[r2SCAN] stannite copper cadmium tin sulfide (No. 121) (remark: without LO-TO splitting): ω_max(Γ) = 346 cm⁻¹
[PET-OMAD-S (machine-learned potential)] tetragonal gallium phosphide (GaP) (No. 136) (remark: without LO-TO splitting): ω_max(Γ) = 383 cm⁻¹ [expt.: GaP (F-43m): highest zone-centre phonon = 364.2 cm⁻¹ (far-infrared ellipsometry)]
[HSE06] tetragonal Mo₂SrSi₂C (No. 123) (remark: without LO-TO splitting): ω_max(Γ) = 546 cm⁻¹
[PBEsol] trigonal intermetallic SrLaAg₂Ga₂ (No. 164) (remark: without LO-TO splitting): ω_max(Γ) = 161 cm⁻¹
[r2SCAN] CaIrSn (P4/nmm), at 4.5 GPa (remark: without LO-TO splitting): ω_max(Γ) = 230 cm⁻¹
[r2SCAN] cubic intermetallic CaHfIrAl (No. 216) (remark: without LO-TO splitting): ω_max(Γ) = 314 cm⁻¹
[rVV10] trigonal gallium bismuth chloride (GaBiCl₆) (No. 149) (remark: without LO-TO splitting): ω_max(Γ) = 256 cm⁻¹
[r2SCAN] rhombohedral Al₂In₂As₃Sb (No. 160), uniaxial strain ε = +1% along [1-100] (remark: without LO-TO splitting): ω_max(Γ) = 360 cm⁻¹
[PBEsol] tetragonal intermetallic TaCuGa₂ (No. 123) (remark: without LO-TO splitting): ω_max(Γ) = 240 cm⁻¹
[LDA] trigonal calcium indium tin hydride (CaInSnH) (No. 156) (remark: without LO-TO splitting): ω_max(Γ) = 1286 cm⁻¹
[PET-OMAD-S (machine-learned potential)] tetragonal intermetallic WNb₂Al (No. 123) (remark: without LO-TO splitting): ω_max(Γ) = 304 cm⁻¹
[r2SCAN+D3(BJ)] monoclinic MoSTe (No. 8), uniaxial strain ε = -3% along [010] (remark: without LO-TO splitting): ω_max(Γ) = 419 cm⁻¹